Computed values

Q: What does r2SCAN+rVV10 give for As2 Ca1 O6 in P-31m?
A: The total magnetic moment per atom is 0.00 μB per atom.

Task: estimate the HSEsol result for Ag8 Ga7 Lu1 Mg16 Te32 in I-42m.
Answer: calculated VBM–CBM gap 2.15 eV

As measured, Sr2Fe2O5 (Ima2) has a band gap of 2.0 eV (film, optical transmission edge).
Task: estimate the HSE06 hybrid DFT result for Sr2Fe2O5 in Pbam.
Answer: calculated min. direct gap 3.79 eV

Q: What does DFT (PBEsol) give for Ba2 Pd9 Sb3 in C2/c?
A: The ΔE<sub>f</sub> is -0.59 eV atom⁻¹.

Q: What does r2SCAN+rVV10 give for a (102) slab of ordered Ga<sub>0.5</sub>Al<sub>0.5</sub>Bi in I-42d?
A: The specific surface energy is 0.55 J/m².

Q: What does r2SCAN meta-GGA give for a (041) slab of Ge1 Si1 Ti1 in Cmcm?
A: The specific surface energy is 1.20 J/m².

Task: estimate the r2SCAN meta-GGA result for Cu1 Pd2 Zr1 in I4/mmm.
Answer: mass density 9.84 g cm⁻³, energy relative to competing phases 23 meV atom⁻¹, cohesive energy 5.06 eV atom⁻¹ and DOS at E<sub>F</sub> 0.39 per eV per atom

Q: What does r2SCAN meta-GGA give for the (100) surface of CdZn4Se5 in I-4m2?
A: The valence band maximum below the vacuum level is 5.89 eV.